Calculated properties

NbRh2Pt (space group P4/mmm), Ta substituting for Nb, 1 in 8 | r²SCAN | a-axis lattice constant: 3.930 Å | unit-cell parameter c: 3.836 Å | average distance from the dopant site to its 12 nearest neighbors: 2.755 Å | relative variation of the volume per atom: -0.029 %
VAgAl2 (space group P4/mmm) | r²SCAN | a-axis lattice constant: 2.753 Å | unit-cell parameter c: 7.989 Å
Ir₃Y₅ (space group P6₃/mcm, #193) | r²SCAN | a-axis lattice constant: 8.307 Å | unit-cell parameter c: 6.257 Å
TaNbPd (space group P4/nmm) | r²SCAN | a-axis lattice constant: 3.289 Å | unit-cell parameter c: 9.384 Å | ρ_calc: 12.44 g cm⁻³ | mean NN distance: 2.746 Å | minimum interatomic distance: 2.711 Å
Hf₃S₄Te₂ (space group P-3m1, #164) | r2SCAN+D3(BJ) | a-axis lattice constant: 3.728 Å | unit-cell parameter c: 18.69 Å
PuH₃ (space group P6₃/mmc, #194) | GGA-PBEsol (remark: not the ground state) | a-axis lattice constant: 3.674 Å | unit-cell parameter c: 6.543 Å; vs expt.: a = 3.78 Å (quoted experiment)
Ga₂PtIrLa (space group Cmme, #67), Ge_{Ga} center (5-fold site), substitution level 1/12 | GGA-PBEsol | a-axis lattice constant: 6.062 Å | b-axis length: 6.069 Å | unit-cell parameter c: 10.20 Å | average distance from the dopant site to its 5 nearest neighbors: 2.462 Å | relative variation of the volume per atom: -0.169 %
Al₄CuRu₃ (space group Pmmm, #47), Ga_{Al} center (next to 6 Al and 8 Ru), substitution level 1/16 | r²SCAN | a-axis lattice constant: 3.059 Å | b-axis length: 4.130 Å | unit-cell parameter c: 8.337 Å | average distance from the dopant site to its 14 nearest neighbors: 2.766 Å | relative variation of the volume per atom: 0.094 %
andalusite (Al₂SiO₅), Bi_{Si} center, substitution level 1/4 | HSE | a-axis lattice constant: 7.862 Å | b-axis length: 8.023 Å | unit-cell parameter c: 5.702 Å | average distance from the dopant site to its 4 nearest neighbors: 2.008 Å | relative variation of the volume per atom: 5.226 %
AlSc₂YN₄ (space group Cmmm, #65), P_{N} center (next to 1 Al, 4 Sc and 1 Y), substitution level 1/16 | r²SCAN | a-axis lattice constant: 6.405 Å | b-axis length: 9.240 Å | unit-cell parameter c: 3.225 Å | average distance from the dopant site to its 6 nearest neighbors: 2.453 Å | relative variation of the volume per atom: 4.533 %
Co2Ag2Cu3 (space group C2/m) | GGA-PBEsol | a-axis lattice constant: 8.552 Å | b-axis length: 3.524 Å | unit-cell parameter c: 5.946 Å | ρ_calc: 9.762 g cm⁻³ | mean NN distance: 2.461 Å | β angle of the conventional unit cell: 95.65 degrees
ZrCu₂S₃ (space group C2/m, #12) | HSE | a-axis lattice constant: 18.43 Å | b-axis length: 3.765 Å | unit-cell parameter c: 6.678 Å | ρ_calc: 4.530 g cm⁻³ | mean NN distance: 2.302 Å | β angle of the conventional unit cell: 95.48 degrees
Al₂Ga₂Sr₃ (space group C2/m, #12) | r²SCAN | a-axis lattice constant: 12.11 Å | b-axis length: 4.440 Å | unit-cell parameter c: 8.640 Å
Cu₃Ag (space group R-3m, #166) | r²SCAN | a-axis lattice constant: 2.670 Å | unit-cell parameter c: 50.85 Å
Ga₂CuAuO₄ (space group P-6m2, #187), Ni_{Cu} center, substitution level 1/4 | r²SCAN | a-axis lattice constant: 2.981 Å | unit-cell parameter c: 11.89 Å | average distance from the dopant site to its 2 nearest neighbors: 1.866 Å | relative variation of the volume per atom: -0.202 %
pilsenite (Bi₄Te₃), Ti_{Bi} center (3-fold site), substitution level 1/16 | r²SCAN | a-axis lattice constant: 4.472 Å | unit-cell parameter c: 42.15 Å | average distance from the dopant site to its 3 nearest neighbors: 2.987 Å | relative variation of the volume per atom: -3.309 %